1. Ba2TiSnO6 (P4/mmm), +1% biaxial strain in the (001) plane: BLYP volume 15 Å³ per atom
2. trigonal K₂Sn₂AsSb (P3m1), under uniaxial strain of +2% in the [11̄00] direction: DFT-HSE06 (remark: doubtful: the step to a band edge, which was taken from another method's bands, may not hold here) calculated smallest direct gap 0.545 eV
3. perovskite KNiF₃, uniaxially strained by +2.4% along [110], zero transverse strain: PBEsol+U largest spin moment on one atom 1.806 μB [lab value: unstrained KNiF3 (perovskite, Pm-3m): ordered moment 2.2 μB (for Ni)]
4. CsCl-type MgAg: DFT-PBEsol (remark: doubtful) mean Fermi velocity 12.88 10⁵ m/s
5. monoclinic Zn₄SnSiO₈ (C2/m): LAK calculated band gap 2.1 eV
6. orthorhombic Si₂GeO₆ (C222), under uniaxial strain of -2% in the [100] direction: DFT-PBEsol longest distance from Si to its first shell of neighbours 1.620 Å, mean transverse strain 0.702 %
7. hexagonal Bi₂GaInO₆ (P6̄m2): DFT-PBEsol density 8.082 g/cm³, mean distance to the nearest neighbour 2.092 Å, lattice constant a 3.675 Å, lattice constant c 12.27 Å, mean distance from the In site to its 2 nearest neighbours 2.121 Å
8. CuZrWO6 (P42nm): DFT-PBE largest spin moment on one atom 0.718 μB
9. hübnerite (MnWO₄), ferromagnetic (100) planes stacked antiferromagnetically: PBE+U volume 12 Å³ per atom [lab value: MnWO4 (P2/c): volume 11.58 Å³/atom (diffraction)]
10. CSi5N8 (I-4), -1.5% uniaxial strain along [001]: GFN1-xTB (tight binding) mean electron mass 0.94 electron masses
11. monoclinic HfSnS₂Se₂ (Cm), under biaxial strain of +2.4% in the (001) plane: MACE-MPA-0 (machine-learned potential) energy relative to the unstrained cell 6.509 meV/atom, mean in-plane stress, positive in tension 1.615 GPa
12. TaS₂, freestanding sheet, isotropic in-plane strain of +3%: DFT-PBEsol lowest optical phonon at the zone centre (negative if imaginary) 201.8 cm⁻¹
13. AgPO3 (Fd-3m): DFT-r2SCAN volume 10 Å³ per atom [lab value: AgPO3 (P21/c): volume 13.24 Å³/atom (293 K, diffraction)]
14. Ba2Zr2Pt3O8 (I4/mmm): DFT (LDA) (remark: doubtful: it includes the strain energy of another functional's geometry) energy of formation -1.9 eV per atom
15. orthorhombic Pd₃Nb₂S₈ (Pbam): DFT-PBEsol calculated smallest direct gap 0.709 eV
16. rhombohedral AgInAsI (R3m), under biaxial strain of -4.5% in the (112̄0) plane: SevenNet-l3i5 (machine-learned potential) volume 31 Å³ per atom
17. coesite (SiO2) (C2/c): PBE+D3 volume 12 Å³ per atom [lab value: volume 11.39 Å³/atom (diffraction)]
18. γ-Ta₅Si₃: DFT-PBE (remark: doubtful: the average over energy may be far from the value at the Fermi level itself, and can even change the other way) density of states within about 0.4 eV of the Fermi level 0.617 states/eV per atom
19. monoclinic Pb₆SeTe₅ (P2/m): PET-OMAD-S (machine-learned potential) volume 33 Å³ per atom
20. cubic CsLiCrO₄ (F4̄3m), under biaxial strain of +3% in the (111) plane: HSEsol calculated smallest direct gap 4.183 eV
21. rhombohedral ZrSnGeSi₃N₈ (R3m): PET-OMAD-S (machine-learned potential) volume 10 Å³ per atom
22. tetragonal RbMg₂AsSe (I4̄m2): r²SCAN+D3(BJ) volume 31 Å³ per atom
23. rhombohedral Co₂NiCu₂ (R3m): DFT-PBEsol energy of formation 0.0 eV per atom
24. cubic LiPt₇ (Fm3̄m): LAK density of states within about 0.2 eV of the Fermi level 1.078 states/eV per atom